DFT results

## WMo<sub>3</sub> in P4/mmm, No. 123
DFT-PBEsol results
lattice constant a: 3.137 Å
cell parameter along the c axis: 6.276 Å
crystallographic density D<sub>x</sub>: 12.68 g/cm³
mean distance to the closest neighbouring atom: 2.716 Å

## PbGeP<sub>2</sub> in P3m1, No. 156, biaxial ε<sub>∥</sub> = -3.6%, (0001) plane
r2SCAN+D3(BJ) results
lattice constant a: 3.664 Å
cell parameter along the c axis: 8.775 Å
crystallographic density D<sub>x</sub>: 5.564 g/cm³
mean distance to the closest neighbouring atom: 2.378 Å
minimum first-shell distance around P: 2.281 Å
d<sub>max</sub> from P to its first coordination shell: 2.351 Å

## InGaAl₂Sb₄ in Pmm2, #25, P = 3 GPa
DFT-PBEsol results
remark: without LO-TO splitting
maximum zone-center phonon frequency (no LO-TO splitting): 333 cm^-1

## Li<sub>2</sub>BiNbO<sub>6</sub> in R-3, No. 148
revTPSS results
remark: doubtful: it includes the strain energy of another functional's geometry
heat of formation: -1.8 eV atom⁻¹

## MgSiN2 in P3m1
DFT-PBEsol results
elastic stiffness coefficient c<sub>33</sub>: 324.0 GPa
elastic stiffness coefficient c<sub>44</sub>: 58.00 GPa
Poisson's ratio (Voigt–Reuss–Hill average): 0.279
isotropic aggregate V<sub>P</sub>: 9.351 km/s
polycrystalline transverse sound velocity: 5.181 km/s
Debye temperature (elastic): 775.7 K
experimental value: MgSiN2 (Pna21): Poisson's ratio 0.246 (powder), longitudinal speed of sound 10.33 km/s (polycrystal), transverse speed of sound 5.99 km/s (polycrystal), Debye temperature 900 K (polycrystal, from elastic constants)

## Au<sub>5</sub>Ag<sub>2</sub> in R-3m, No. 166, (0001) biaxial strain, ε<sub>∥</sub> = +1.5%, ε<sub>⊥</sub> = 0
EAM (force field) results
strain energy E<sub>s</sub>: 7.257 meV/atom
mean in-plane stress σ<sub>∥</sub> (positive = tensile): 4.326 GPa

## NiCuSi<sub>4</sub> in P4/mmm, No. 123, external pressure of 6 GPa
DFT-PBE results
remark: doubtful
density of states within about 0.2 eV of the Fermi energy: 0.343 states/eV per atom

## Cu<sub>3</sub>In<sub>2</sub>AlO<sub>6</sub> in P-3m1, No. 164, (10-10) biaxial strain, ε<sub>∥</sub> = +1%, ε<sub>⊥</sub> = 0
DFT-PBEsol results
strain energy E<sub>s</sub>: 2.769 meV/atom
mean in-plane stress σ<sub>∥</sub> (positive = tensile): 3.882 GPa

## WVS2Te2 in P3m1, +4.5% biaxial strain in the (0001) plane
HSE03 results
net magnetization: 0.2 μB per atom

## VZrCN in R3m
DFT (r2SCAN) results
heat of formation: -1.1 eV atom⁻¹

## WSe<sub>2</sub> (tungsten(IV) selenide), 2D sheet
DFT (r2SCAN) results
lowest optical-branch frequency at the BZ center (negative for an imaginary mode): 173.3 cm^-1

## K<sub>2</sub>WO<sub>4</sub> (potassium wolframate) in C2/m, No. 12, biaxial ε<sub>∥</sub> = +1.6%, (001) plane
DFT-PBEsol results
harmonic average of the effective mass of holes over crystal directions: 3.270 m0
strain energy E<sub>s</sub>: 1.692 meV/atom
mean in-plane stress σ<sub>∥</sub> (positive = tensile): 0.895 GPa

## B1 germanium carbide, (001) biaxial strain, ε<sub>∥</sub> = +3%, ε<sub>⊥</sub> = 0
DFT (LDA) results
density of states within about 0.2 eV of the Fermi energy: 0.460 states/eV per atom
Fermi-surface average of v<sub>F</sub>: 6.974 10⁵ m/s
strain energy E<sub>s</sub>: 23.44 meV/atom
mean in-plane stress σ<sub>∥</sub> (positive = tensile): 11.67 GPa

## ScInN<sub>2</sub> in R-3m, No. 166
revPBE results
elastic stiffness coefficient c<sub>33</sub>: 330.0 GPa
elastic stiffness coefficient c<sub>44</sub>: 77.02 GPa

## CrCo<sub>2</sub>Ge in Fm-3m, No. 225, external pressure of 8 GPa
DFT-PBEsol results
remark: doubtful
density of states within about 0.2 eV of the Fermi energy: 0.598 states/eV per atom
Fermi-surface average of v<sub>F</sub>: 1.897 10⁵ m/s
largest local magnetic moment (spin contribution): 2.064 μ_B

## Ba₃RuNiO₇ in I4mm, no. 107
DFT (r2SCAN) results
largest local magnetic moment (spin contribution): 1.560 μ_B

## Nb3AsP2 in C2, +0.8% biaxial strain in the (100) plane
DFT (r2SCAN) results
lattice constant a: 4.769 Å
cell parameter along the b axis: 11.64 Å
cell parameter along the c axis: 7.600 Å
crystallographic density D<sub>x</sub>: 6.898 g/cm³
mean distance to the closest neighbouring atom: 2.554 Å
d<sub>max</sub> from As to its first coordination shell: 2.631 Å

## AgCu2Sn in F-43m
DFT (r2SCAN) results
density of states within about 0.2 eV of the Fermi energy: 0.208 states/eV per atom
Fermi-surface average of v<sub>F</sub>: 12.91 10⁵ m/s

## bulk Janus 3R-MoSSe, biaxial ε<sub>∥</sub> = -2%, (0001) plane
SevenNet-0+D3(BJ) (machine-learned potential) results
average volume per atom: 18 Å³/atom

## orthorhombic ruthenium diboride, biaxial ε<sub>∥</sub> = +2.4%, (001) plane
MACE-MPA-0 (machine-learned potential) results
strain energy E<sub>s</sub>: 15.27 meV/atom
mean in-plane stress σ<sub>∥</sub> (positive = tensile): 10.56 GPa

## FeSi-type RuSi in P213
DFT-PBEsol results
average volume per atom: 13 Å³/atom

## BaB<sub>2</sub>ZrO<sub>6</sub> in R-3, No. 148, biaxial ε<sub>∥</sub> = -3%, (0001) plane
PW91 results
remark: doubtful
harmonic average of the effective mass of holes over crystal directions: 2.442 m0

## SnGe<sub>3</sub>O<sub>8</sub> in P2, No. 3
optB88-vdW results
average volume per atom: 10 Å³/atom

## TiNb<sub>5</sub>C<sub>5</sub> in Cm, No. 8
DFT-PBEsol results
heat of formation: -0.8 eV atom⁻¹

## Hf<sub>3</sub>BC<sub>2</sub> in I4/mmm, No. 139
DFT-PBE results
average volume per atom: 13 Å³/atom

## AlSb in F-43m, -2% uniaxial strain along [111]
DFT-PBE results
remark: doubtful
mean electronic dielectric constant ε<sub>∞</sub>: 12.05
experimental value: unstrained AlSb (zincblende, F-43m): electronic permittivity 10.24 (from refractive index)

## BiSBr, sheet
rev-vdW-DF2 results
conduction band minimum below the vacuum level: 5.4 eV

## InGa<sub>2</sub>AlSe<sub>6</sub> in Cm, No. 8
SevenNet-0 (machine-learned potential) results
remark: doubtful: it relaxed to a cell whose proportions differ from the given one's by over 8%
average volume per atom: 28 Å³/atom

## Sr₂HfNbO₆ in I4/m, no. 87
DFT-PBE results
heat of formation: -3.2 eV atom⁻¹

## AuAgSn2 in P-3m1
PET-OMat-S (machine-learned potential) results
K<sub>0</sub>: 63 GPa

## In<sub>3</sub>AlAs<sub>4</sub> in P3m1, No. 156, same cell size and shape as In<sub>3</sub>AlSb<sub>4</sub>
DFT-PBEsol results
mean distance to the closest neighbouring atom: 2.747 Å
average nearest-neighbor distance at the 4-coordinate As site: 2.785 Å

## Ga<sub>2</sub>AsBi in P-4m2, No. 115, external pressure of 0.5 GPa
DFT (r2SCAN) results
relative volume change: -0.922 %